We ran DFT (PBE) on EuGe2-type BaSi2 (remark: without LO-TO splitting) and found that its maximum zone-center phonon frequency (no LO-TO splitting) is 390 cm⁻¹. When BaSi2 (orthorhombic, Pnma) is measured, the highest zone-centre phonon is 486 cm⁻¹ (film, Raman microscopy).
We ran DFT-LDA on tetragonal TaRu2Al (P4/mmm, No. 123) (remark: without LO-TO splitting) and found that its maximum zone-center phonon frequency (no LO-TO splitting) is 370 cm⁻¹.
We ran DFT (PBE) on a two-dimensional structure of PtS2 (remark: without LO-TO splitting) and found that its maximum zone-center phonon frequency (no LO-TO splitting) is 329 cm⁻¹.
We ran PET-MAD-S 1.6 (machine-learned potential) on monoclinic Ga4N3F3 (C2, No. 5) (remark: without LO-TO splitting) and found that its maximum zone-center phonon frequency (no LO-TO splitting) is 779 cm⁻¹.
We ran MACE-MPA-0 (machine-learned potential) on trigonal GeSiC2 (P3m1, No. 156) ((11-20)-plane biaxial strain: +3.6%) (remark: without LO-TO splitting) and found that its maximum zone-center phonon frequency (no LO-TO splitting) is 685 cm⁻¹.
When rhombohedral Hf2Zr3O10 (R-3m, No. 166) is calculated with SevenNet-l3i5+D3(BJ) (machine-learned potential) (remark: without LO-TO splitting), the maximum zone-center phonon frequency (no LO-TO splitting) is 624 cm⁻¹.
We ran DFT (PBE) on trigonal InGaNAs (P3m1, No. 156) (remark: without LO-TO splitting) and found that its maximum zone-center phonon frequency (no LO-TO splitting) is 468 cm⁻¹.
We ran PET-OMat-S (machine-learned potential) on monoclinic Al2B3N3P2 (Cm, No. 8) (remark: without LO-TO splitting) and found that its maximum zone-center phonon frequency (no LO-TO splitting) is 955 cm⁻¹.